Computed values

According to r2SCAN, NaEuIrH6 (space group F-43m) has an atomic volume of 11.1 A^3/atom. According to r2SCAN, Na2CdThS4 (space group P2/m) has an atomic volume of 23.2 A^3/atom. According to r2SCAN, Mg3PdIn3 (space group P63/mmc) has an atomic volume of 21.3 A^3/atom. According to r2SCAN, TaCoGa5 (space group P4/mmm, #123) has an atomic volume of 15.1 A^3/atom. According to r2SCAN, Sr2ClF3 (space group P-3m1, #164) has an atomic volume of 17.5 A^3/atom. At the r2SCAN level, VNi3Pd12 (space group P4/mmm) shows an atomic volume of 14.2 A^3/atom. At the r2SCAN level, Ni3AuO (space group Pm-3m, #221) shows an atomic volume of 11.5 A^3/atom. At the r2SCAN level, Ba2Pd2In (space group Fdd2) shows an atomic volume of 28.7 A^3/atom. According to r2SCAN, LiWSbO6 (space group Pbcn) has an atomic volume of 11.4 A^3/atom. According to r2SCAN, YbNiIn4 (space group Cmcm) has an atomic volume of 21.9 A^3/atom. When it is measured, the volume is 22.15 Å³/atom (diffraction). At the r2SCAN+rVV10 level, Rb2Po5 (space group C2/m, #12) shows an atomic volume of 42.0 A^3/atom. At the r2SCAN level, LaCo2Ni3 (space group Pmma) shows an atomic volume of 14.4 A^3/atom. According to r2SCAN+U, Na3NpBr6 (space group P21/c) has an atomic volume of 30.9 A^3/atom. At the r2SCAN+rVV10 level, Nb3Te5 (space group P1, #1) shows an atomic volume of 25.5 A^3/atom. At the r2SCAN+rVV10 level, GeClF3 (space group P21) shows an atomic volume of 17.9 A^3/atom. At the r2SCAN level, AgTa2O6 (space group P4/mmm) shows an atomic volume of 13.5 A^3/atom. At the r2SCAN+U level, elpasolite Cs2LiCeBr6 shows an atomic volume of 35.8 A^3/atom. At the r2SCAN+U level, Ce2Te4O11 (space group C2/c) shows an atomic volume of 15.8 A^3/atom. In experiments on it, the volume is 15.55 Å³/atom (diffraction). According to r2SCAN, Na4PbS4 (space group P-421c, #114) has an atomic volume of 24.2 A^3/atom. At the r2SCAN+rVV10 level, La6Ir2AsSe3 (space group C2/m, #12) shows an atomic volume of 28.1 A^3/atom. At the r2SCAN level, KVO(SO4)2 (space group P212121, #19) shows an atomic volume of 13.7 A^3/atom. When it is measured, the volume is 13.48 Å³/atom (diffraction). At the r2SCAN level, NaBa2TcH6 (space group Fm-3m) shows an atomic volume of 13.6 A^3/atom. At the r2SCAN+rVV10 level, La6Sb3As2Se (space group C2/m, #12) shows an atomic volume of 31.8 A^3/atom. At the r2SCAN level, La3Co4Ga4 (space group I-43m) shows an atomic volume of 19.1 A^3/atom. At the r2SCAN level, Ir2InSi2 (space group I4/mmm) shows an atomic volume of 16.0 A^3/atom. According to r2SCAN, Y3CSb (space group Cmcm, #63) has an atomic volume of 23.7 A^3/atom. At the r2SCAN level, Pd5ZnAs (space group P4/mmm, #123) shows an atomic volume of 15.4 A^3/atom. At the r2SCAN+U+rVV10 level, K5V3Br12 (space group P-62m, #189) shows an atomic volume of 29.7 A^3/atom. According to r2SCAN, Zr6Rh5Ir (space group Immm, #71) has an atomic volume of 17.7 A^3/atom. At the r2SCAN level, MgZrAg (space group P4/nmm, #129) shows an atomic volume of 20.4 A^3/atom. According to r2SCAN, YScCu2Si2 (space group P-3m1, #164) has an atomic volume of 17.2 A^3/atom. At the r2SCAN+rVV10 level, CsNbOCl4 (space group C2, #5) shows an atomic volume of 25.9 A^3/atom.